Formula, Space group, Case, Functional, Remark, Result, experimental value
ScAlN2, P4/mmm, "(100) biaxial strain, ε = +1.2%", SevenNet-l3i5 (machine-learned potential), -, V/N 10.4 Å³ per atom, -
palladium monosilicide (PdSi), Cmmm, with the lattice vectors of TiSi, PBE, -, "near-Fermi-level density of states (DOS, window half-width ≈ 0.2 eV) 0.454 states/eV per atom", -
SrPb3, Pm-3m, "(001) biaxial strain, ε = -1%", PBEsol, -, V/N 29.9 Å³ per atom, unstrained SrPb3 (P4/mmm): volume = 30.84 Å³/atom (diffraction)
Ti3SiO8, Pm, -, PBE, -, V/N 15.6 Å³ per atom, -
tetragonal sodium metaniobate, P4/mbm, "(100) biaxial strain, ε = +0.5%", PBEsol, -, strain energy Es 0.531 meV atom⁻¹; mean in-plane stress σ∥ (positive = tensile) 1.776 GPa, -
In3GaP3Sb, Pmm2, -, PET-MAD-S 1.6 (machine-learned potential), -, K0 60 GPa, -
Ir2ZnB2, I4/mmm, -, LAK, -, calculated band gap 0.00 eV, -
dicopper oxide (Cu2O), Pn-3m, +0.75% [001] uniaxial strain, rigid-ion Morse (force field), -, V/N 13.0 Å³ per atom, unstrained Cu2O (Pn-3m): volume = 12.97 Å³/atom (diffraction)
purple plague (AuAl2), Fm-3m, -, PBE, -, V/N 18.6 Å³ per atom, volume = 18.00 Å³/atom (diffraction)
Ga6Te3Se2S, -, two-dimensional crystal, r2SCAN, doubtful, ionisation energy 5.73 eV, -
SnGeSi2O8, R3m, -, PBE, -, a-axis lattice constant 5.594 angstrom; c-axis length 27.79 angstrom; ρ 2.484 g/cm³; avg. NN distance rNN 1.651 angstrom, -
TiSiC2, R3m, -1.6% [0001] uniaxial strain, r2SCAN+D3(BJ)-ATM, doubtful, effective mass of electrons 0.70 mₑ, -
ZrTi6N7, R-3m, pressure: 5 GPa, PET-OMAD-S (machine-learned potential), -, V/N 9.5 Å³ per atom, -
indium monophosphide (InP), -, "(001) biaxial strain, ε = +2%", Vashishta (force field), -, strain energy Es 5.757 meV atom⁻¹; mean in-plane stress σ∥ (positive = tensile) 1.790 GPa, -
titanium(III) oxide chloride (TiOCl), -, "two-dimensional crystal, with the lattice vectors of VOCl", PBE, -, work function Φ 4.98 eV, -
CdSiMoO6, P312, -, vdW-DF-C09, -, E_f -2.25 eV per atom, -